Task: estimate the r2SCAN+rVV10 result for beta-NaFeO2-type zinc germanium dinitride.
Answer: formation energy per atom -0.4 eV atom⁻¹

Q: What does Boltzmann equation in r2SCAN+rVV10 give for BaGdCl5 (C2/c)?
A: The r2SCAN BTE coherent share of κ<sub>lat</sub> at 300 K is 27.88 % and the average relative linewidth ⟨Γ/ω⟩ at 300 K from the r2SCAN phonon Boltzmann equation is 5.27 %.

Q: What does HSE06 give for trigonal Bi<sub>2</sub>Ge<sub>2</sub>Se<sub>5</sub> (P-3m1)?
A: The calculated minimum direct energy gap is 0.79 eV.

Q: What does PBEsol give for the (131) facet of orthorhombic Ca<sub>3</sub>Au<sub>2</sub>Bi<sub>2</sub> intermetallic (Cmmm)?
A: The surface energy per unit area is 0.7 J/m2.

Q: What does r2SCAN give for the (100) facet of monoclinic In<sub>2</sub>Ga<sub>4</sub>O<sub>9</sub> (indium gallium oxide) (C2/m)?
A: The surface energy per unit area is 0.6 J/m2.

Task: estimate the r2SCAN+rVV10 result for rhombohedral PN<sub>5</sub>S<sub>3</sub>F<sub>2</sub> (R3m).
Answer: total magnetic moment per atom 0.0 μ_B/atom

Q: What does r2SCAN give for scheelite strontium tungsten oxide?
A: The shear modulus is 36 GPa and the Young's modulus (Y) is 92 GPa.

Q: What does r2SCAN with independent particles and HSE06's gap give for LiYMo2O8 (I-4)?
A: The V-number is 28.7, the variation of the optical absorption onset with polarisation is 0.08 eV, the IPA optical dielectric constant is 4.40, the theoretical maximum solar cell efficiency for a film 500 nm thick is 0.0 % and the α(589 nm) is 0.00 per μm.

Q: What does PBEsol give for Li2PdH2 (I4/mmm)?
A: The resistivity of a square wire of width 8 nm at 300 K is 24.6 μΩ·cm.

Q: What does r2SCAN+DMFT at 600 K with no U on the anions, paramagnetic, from the conductivity under 0.5 eV give for orthorhombic CaVO<sub>3</sub> (Pnma) (remark: as a metal, which may be false)?
A: The ħω_p (DMFT, σ(ω) integrated from 0 to 0.5 eV) is 2.96 eV.

Q: What does r2SCAN give for tetragonal Co<sub>3</sub>Al<sub>2</sub>Si (cobalt aluminum silicide) (P4/mmm)?
A: The formation energy per atom is -0.5 eV atom⁻¹.

Q: What does r2SCAN give for the (103) facet of tetragonal YAgSb<sub>2</sub> (yttrium silver antimonide) (P4/nmm)?
A: The surface energy per unit area is 0.7 J/m2.

Q: What does strained cells' stresses (r2SCAN+rVV10) give for ZnGaPS (R3m)?
A: The AMSET input longitudinal modulus is 147 GPa.

Q: What does HSE06 give for dolomite-type SrSn(BO<sub>3</sub>)<sub>2</sub>?
A: The volume is 12 Å3/atom.
When it is measured, the volume is 11.82 Å³/atom (diffraction).

Task: estimate the r2SCAN result for tetragonal Sc<sub>5</sub>Ag<sub>3</sub> intermetallic (P4/mmm).
Answer: formation energy per atom -0.2 eV atom⁻¹

Task: estimate the r2SCAN+rVV10 result for the (001) facet of tetragonal Y<sub>5</sub>Sb<sub>4</sub>S (I4/m).
Answer: WF 3.6 eV